Ca$_2$SnO$_4$ (#55), (100) in-plane biaxial strain of +2%; r2SCAN; atomic volume 13 Å3/atom; vs experiment: unstrained Ca2SnO4 (Pbam): volume 13.02 Å³/atom (diffraction)
KInBiH (#156); r2SCAN+rVV10; directionally averaged hole effective mass (harmonic mean) 0.085 m_0; G$_{Hill}$ 14.57 GPa; Young's modulus (Voigt–Reuss–Hill average) 35.82 GPa; elastic stiffness constant C$_{11}$ 61.19 GPa; elastic stiffness constant C$_{12}$ 19.83 GPa
Kr (#194), under 1 GPa; rVV10; directionally averaged hole effective mass (harmonic mean) 1.468 m_0
PuSi2 (I41/amd); v2-sregTM (remark: not the ground state); magnetization M 1.8 μB/atom
orthorhombic Pb4SSeTe2 (Imma, #74), Imma ordering, 62% unlike pairs; HSE06; density 7.901 g/cc; mean NN distance 3.121 Å; unit-cell edge length a 8.924 Å; b-axis lattice constant 12.62 Å; c 8.925 Å
Mg$_3$CuN (#221); PET-OMat-S (machine-learned potential); bulk modulus K 73 GPa
Ag$_7$Tl (#225); WC (remark: doubtful: the k-mesh, or the interpolation on it, may be too coarse); electronic DOS in a window of about ±0.2 eV centered on the Fermi energy 0.224 states/eV per atom
Ti$_5$Pt$_3$Ni$_2$Ge$_5$ (#5), under 10 GPa; GW (G₀W₀@r2SCAN); calculated VBM–CBM gap 1.1 eV
Co$_2$SbO$_6$ (#162); PET-OMat-S (machine-learned potential); bulk modulus K 203 GPa
SrNiPt$_3$S$_5$O$_3$ (#8); PET-OMat-S (machine-learned potential); bulk modulus K 49 GPa
VSn$_2$S$_4$Se$_2$ (#8), ferromagnetically ordered; LDA; calculated VBM–CBM gap 0.0 eV
Li6MoO6 (R-3); PBEsol; static dielectric constant κ 18
Ni$_7$AlGe$_2$ (#139), +1.5% biaxial strain parallel to (001), zero out-of-plane strain; r2SCAN; mean NN distance 2.379 Å; minimum first-shell coordination distance d$_{min}$ of Al 2.497 Å; longest Al bond length in the first coordination shell 2.646 Å
SrRu$_2$Ga$_5$ (#71); r2SCAN; atomic volume 19 Å3/atom
Nb$_5$Re$_2$ (#166); MS-PBEl; electronic DOS in a window of about ±0.2 eV centered on the Fermi energy 0.526 states/eV per atom
NbMo$_2$S$_3$Se$_3$ (#156), [1$\bar{1}$00] axis strained uniaxially by -0.5%; LDA; electronic DOS in a window of about ±0.2 eV centered on the Fermi energy 0.309 states/eV per atom
MnMoFe$_2$As$_4$ (#6); PET-OMat-S (machine-learned potential); formation energy per atom -0.2 eV/atom
BaAl$_4$O$_7$ (#15); MACE-MPA-0 (machine-learned potential); lowest zone-center optical phonon frequency (negative if imaginary) 66.65 cm⁻¹
Zr$_2$RuPt$_3$Si$_4$ (#115), under 15 GPa; SG4; atomic volume 15 Å3/atom
ordered AlP$_{0.25}$As$_{0.75}$ (#38); rSCAN; calculated direct band gap 1.744 eV
WAlO4 (Cmmm); BEEF-vdW; electronic DOS in a window of about ±0.2 eV centered on the Fermi energy 0.202 states/eV per atom
UAuSb$_2$ (#129), (001) in-plane biaxial strain of +3%; PBEsol (remark: doubtful: the result may have an error that comes from the set-up or the analysis); maximum local spin moment 2.175 Bohr magnetons
TaCr$_8$ (#139), strained +3.38% in shear between [100] and [001]; PET-OMat-S (machine-learned potential); elastic strain energy 3.928 meV atom⁻¹; shear stress component 3.001 GPa
Hf$_2$Si (#140), [100] axis strained uniaxially by -1.5%; r2SCAN; electronic DOS in a window of about ±0.2 eV centered on the Fermi energy 0.364 states/eV per atom; elastic strain energy 3.231 meV atom⁻¹; tension-positive uniaxial stress -3.658 GPa